Simulation summary

Fr2NaAsBr6 in Fm-3m, #225
functional: rev-vdW-DF2
calculated widest gap near the Fermi level: 2.442 eV
calculated gap between filled and empty levels: 2.442 eV

C54 Al$_{2}$Ru, substitutional thallium on the aluminum site (TlAl), Tl doping level: 25%
functional: HSE06 hybrid DFT
calculated widest gap near the Fermi level: 0.338 eV
calculated gap between filled and empty levels: 0.338 eV
experiment: undoped Al2Ru (Fddd): band gap = 0.3 eV (polycrystal, 95% dense, Arrhenius fit of resistivity above 500 K)

ZnCrSF$_{5}$ in P1, triclinic, substitutional gallium on the zinc site (GaZn) (4-fold site), 1/4 substitution
functional: HSE06 hybrid DFT
calculated widest gap near the Fermi level: 2.226 eV
calculated gap between filled and empty levels: 2.226 eV
net spin moment of the cell: 11 μB
largest spin moment on one atom: 2.572 μB

Pb7SnS6Se2 in P-1
functional: HSE06 hybrid DFT
calculated widest gap near the Fermi level: 0.682 eV
calculated gap between filled and empty levels: 0.682 eV

NbLiTe$_{2}$ in P6$_{3}$/mmc, hexagonal
functional: HSE06 hybrid DFT
calculated widest gap near the Fermi level: 0.857 eV
calculated gap between filled and empty levels: 0.857 eV

tetragonal silver tetraiodomercurate(II), neutral missing silver atom (VAg) (site 2 of 2), 35 atoms/cell
functional: r2SCAN meta-GGA
calculated widest gap near the Fermi level: 1.680 eV
calculated gap between filled and empty levels: 0.000 eV
experiment: Ag2HgI4 (I-4): band gap = 2.45 eV (nanostructure, diffuse reflectance)

Ag2AuGaF6 in C2/m, neutral O interstitial, 30-atom cell
functional: CAM-B3LYP
calculated widest gap near the Fermi level: 4.746 eV
calculated gap between filled and empty levels: 4.746 eV
net spin moment of the cell: 2 μB
largest spin moment on one atom: 0.789 μB

germanium(IV) sulfide in I$\bar{4}$2d, tetragonal, substitutional silicon on the sulfur site (SiS), 1/20 substitution
functional: DD-r2SCANH
calculated widest gap near the Fermi level: 2.435 eV
calculated gap between filled and empty levels: 2.435 eV
experiment: undoped GeS2 (amorphous, glass): optical gap = 3.2 eV (approximate)

AuAgS in P2$_{1}$/m, monoclinic
functional: HSE06+D3(BJ)
calculated widest gap near the Fermi level: 1.277 eV
calculated gap between filled and empty levels: 1.277 eV

B1 gallium(III) nitride, substitutional aluminum on the gallium site (AlGa), Al doping level: 6.25%
functional: evGW@r2SCAN
calculated widest gap near the Fermi level: 2.089 eV
calculated gap between filled and empty levels: 2.089 eV
experiment: undoped GaN (wurtzite, P63mc): band gap = 3.51 eV (2 K)

full-Heusler Fe$_{2}$ZrSi
functional: B1WC
calculated widest gap near the Fermi level: 1.762 eV
calculated gap between filled and empty levels: 1.762 eV

Pt$_{3}$Zr$_{2}$S$_{5}$Se$_{5}$ in P3m1, trigonal, neutral native selenium interstitial (Se$_\text{i}$), 45 atoms/cell
functional: r2SCANh
calculated widest gap near the Fermi level: 0.640 eV
calculated gap between filled and empty levels: 0.640 eV

antifluorite dimagnesium carbide, substitutional palladium on the magnesium site (PdMg), Pd doping level: 2.5%
functional: DSH
calculated widest gap near the Fermi level: 0.731 eV
calculated gap between filled and empty levels: 0.542 eV
net spin moment of the cell: 2 μB
largest spin moment on one atom: 0.517 μB

CdCu$_{2}$SiS$_{4}$ in Pmn2$_{1}$, orthorhombic, substitutional titanium on the cadmium site (TiCd), 1/4 substitution
functional: r2SCAN meta-GGA
calculated widest gap near the Fermi level: 0.699 eV
calculated gap between filled and empty levels: 0.699 eV
experiment: undoped CdCu2SiS4 (orthorhombic, Pmn21): band gap = 2.45 eV

cubic scandium mononitride, substitutional yttrium on the scandium site (YSc), 1/27 substitution
functional: HSE06 hybrid DFT
calculated widest gap near the Fermi level: 0.912 eV
calculated gap between filled and empty levels: 0.912 eV
experiment: undoped ScN (rock salt, Fm-3m): band gap = 1.2 eV (ARPES)

MnRb$_{2}$Cl$_{5}$Br in I4mm, tetragonal, neutral chlorine on the bromine site (ClBr), 36 atoms/cell
functional: HSE06 hybrid DFT
calculated widest gap near the Fermi level: 1.615 eV
calculated gap between filled and empty levels: 1.615 eV
net spin moment of the cell: 12 μB
largest spin moment on one atom: 3.365 μB